1. hexagonal PdNiSi (No. 189), biaxially strained by -1% in the (11-20) plane: PET-OMat-S (machine-learned potential) atomic volume 12.6 Å³/atom
2. monoclinic Sn5GeSi10 (No. 3), biaxially strained by -1% in the (100) plane: PET-MAD-S 1.6 (machine-learned potential) strain energy 1.582 meV atom⁻¹, direction-averaged in-plane stress σ_ip (positive for tension) -1.066 GPa
3. tetragonal MnCoNi6 (No. 123), biaxially strained by +0.8% in the (001) plane: LDA net spin moment 1.07 μ_B/atom
4. W2SeTe3 (P-3m1), P-3m1 order with 5% unlike pairs: PBE+D3(BJ) atomic volume 23.1 Å³/atom
5. Cu2PdSn (P21/m): LDA density of electronic states g(E) within roughly 0.2 eV on either side of the Fermi level 0.361 states/eV per atom
6. monoclinic TiGe3Si2N8 (No. 6): PBEsol average nearest-neighbor distance at the 4-coordinate Ti site 1.888 angstrom
7. trigonal HfWC (No. 156): PBEsol Debye temperature (elastic) 383.1 K
8. tetragonal BaSrTi2O6 (No. 99), biaxially strained by -1.5% in the (001) plane: rSCAN (remark: doubtful) electron band mass 0.63 m0
9. rhombohedral InAl3O6 (No. 148): MACE-MPA-0+D3(BJ) (machine-learned potential) lowest optical phonon frequency at Γ (imaginary shown as negative) 165.9 cm⁻¹
10. tetragonal Mg4ZnS5 (No. 87): PBE bulk modulus 77 GPa
11. Zn5S3SeTe (C2221): PBE0 (remark: doubtful: it includes the strain energy of another functional's geometry) relative energy vs. Imm2 ordering -1.932 meV atom⁻¹
12. Ca6SnGeO2 (P4/mmm): PBE+D3(BJ) ΔH_f -1.72 eV/atom
13. zinc blende AlSb, biaxially strained by +3% in the (001) plane: PET-MAD-S 1.6 (machine-learned potential) atomic volume 30.4 Å³/atom [expt.: unstrained AlSb (F-43m): volume = 28.86 Å³/atom (diffraction)]
14. tetragonal ThSbTe (No. 129): PBEsol density of electronic states g(E) within roughly 0.2 eV on either side of the Fermi level 0.491 states/eV per atom, G_H 34.78 GPa, isotropic Young's modulus in the Voigt–Reuss–Hill (VRH) scheme 90.89 GPa, elastic constant C11 112.4 GPa, elastic constant C12 75.54 GPa, elastic constant C13 51.22 GPa
15. tetragonal CdHgSe2 (No. 115), biaxially strained by -4.5% in the (001) plane: r2SCAN+rVV10 atomic volume 28.1 Å³/atom
16. Sr2FeSeO6 (Fm-3m): PET-OMat-S (machine-learned potential) (remark: without LO-TO splitting) highest-frequency Γ mode without LO–TO splitting 653 cm⁻¹
17. rhombohedral Ru5Mo3 (No. 155): PET-OMat-S (machine-learned potential) G_H 52.38 GPa, isotropic Young's modulus in the Voigt–Reuss–Hill (VRH) scheme 147.4 GPa, elastic constant C11 351.2 GPa, elastic constant C12 222.5 GPa, elastic constant C13 224.4 GPa, elastic constant C33 332.9 GPa
18. hexagonal Sc2InGaS6 (No. 187): PBEsol crystal density 3.591 g/cm3, mean nearest-neighbor separation 2.484 angstrom, a-axis lattice constant 4.065 angstrom, unit-cell parameter c 15.09 angstrom, average distance from the S site to its first coordination shell 2.514 angstrom
19. orthorhombic NiCoB2 (No. 31): PET-OMat-S (machine-learned potential) (remark: without LO-TO splitting) highest-frequency Γ mode without LO–TO splitting 723 cm⁻¹
20. orthorhombic FeCo2Sn3 (No. 65): MACE-MPA-0 (machine-learned potential) G_H 62.59 GPa, isotropic Young's modulus in the Voigt–Reuss–Hill (VRH) scheme 159.6 GPa
21. Pb4SnSe5 (I4/mmm): GFN1-xTB (tight binding) bulk modulus 98 GPa
22. hexagonal Co6InGe6 (No. 191): PBE largest atomic spin magnetic moment 0.000 μ_B
23. delta′-LiAl3 (No. 221), +1.5% uniaxial strain parallel to [111]: CHGNet 0.3.0 (machine-learned potential) atomic volume 16.4 Å³/atom
24. orthorhombic Ti2PtPdSi2 (No. 31), -1.2% uniaxial strain parallel to [001]: r2SCAN a-axis lattice constant 3.803 angstrom, lattice parameter b 6.362 angstrom, unit-cell parameter c 7.278 angstrom, crystal density 8.551 g/cm3, mean nearest-neighbor separation 2.465 angstrom, shortest Ti nearest-neighbour distance 2.625 angstrom
25. NiAl (Pnma): PBE calculated band gap 0.00 eV [expt.: NiAl (CsCl structure, Pm-3m): band gap = 0 eV (metallic, no gap)]
26. orthorhombic Mg3Zn4S3Se4 (No. 44): PBEsol maximum first-shell Mg–neighbour separation r_max 2.542 angstrom
27. Mo2SeS3, freestanding sheet, under an in-plane biaxial strain of +0.8%: GLLB-SC (remark: doubtful) harmonic average of the effective mass of holes over crystal directions 2.386 m0
28. monoclinic SnGe3Si2N8 (No. 6), under +4.5% shear between [001] and [010]: PBE electron band mass 0.32 m0
29. rhombohedral Hf3SSe5 (No. 146), biaxially strained by -0.5% in the (0001) plane: SCAN electron band mass 0.48 m0
30. monoclinic Li4Mg (No. 12): PBEsol atomic volume 20.1 Å³/atom
31. tetragonal Sr2HfZrO6 (No. 123): PBEsol a-axis lattice constant 4.114 angstrom, unit-cell parameter c 8.231 angstrom, crystal density 6.447 g/cm3, mean nearest-neighbor separation 2.222 angstrom, shortest Zr nearest-neighbour distance 2.057 angstrom, maximum first-shell Zr–neighbour separation r_max 2.071 angstrom
32. orthorhombic Cs2SnBr2I4 (No. 44), +1.6% uniaxial strain parallel to [001]: PET-OMAD-S (machine-learned potential) atomic volume 41.0 Å³/atom